DFT results

Compound	Space group	System	Functional	Remark	Formation energy [eV per atom]	measured
Nb4AsP3	C2	-	DFT (PBEsol)	doubtful: it includes the strain energy of another functional's geometry	-0.98	-
yttrium nickel bismuth antimonide Y2Ni2BiSb	R3m	-	BLYP	doubtful: it includes the strain energy of another functional's geometry	-0.74	-
Pd12ZrGe2Si3	P-6	-	PET-OMAD-S (machine-learned potential)	-	-0.69	-
calcium zirconium antimonide CaZrSb2	R-3m	-	DFT (PBE)	-	-0.81	-
titanium niobium vanadium germanide Ti2NbVGe8	C222	-	DFT (r2SCAN)	-	-0.30	-
Mo6AlPt intermetallic	Pm-3	-	DFT (r2SCAN)	doubtful: it includes the strain energy of another functional's geometry	-0.19	-
Ge7Si5	Cm	-	SevenNet-0 (machine-learned potential)	-	-0.01	-
NiBiP	Pca21	-	DFT (PBEsol)	-	-0.15	-
SnZnSe2	R3m	-	r²SCAN+D3(BJ)	doubtful: it includes the strain energy of another functional's geometry	-0.49	-
yttrium scandium aluminum nitride Y2ScAlN4	I4/mmm	-	DFT (PBEsol)	-	-1.51	-
HfTi2 intermetallic	C2/m	-	MACE-MPA-0 (machine-learned potential)	-	0.03	-
Al3Ga3AsP5	Cm	-	PET-MAD-S 1.6 (machine-learned potential)	-	-0.61	-
aluminum nitride AlN	F-43m	-	DFT (PBE)	-	-1.37	AlN (P63mc): formation enthalpy = -318 kJ/mol (298 K, Kubaschewski thermochemical tables)
hafnium tin sulfide Hf2SnS6	C2/m	two-dimensional crystal, number of layers: 1	r²SCAN+D3(BJ)	-	-1.35	-
Td-WTe2	-	-	SevenNet-0 (machine-learned potential)	doubtful: it includes the strain energy of another functional's geometry	-0.17	formation enthalpy = -38 kJ/mol, or -0.131 eV/atom (single crystal, 298.15 K, fluorine combustion calorimetry)
CsK3I2Br2	I4/mmm	-	PET-OMat-S+D3(BJ) (machine-learned potential)	-	-1.84	-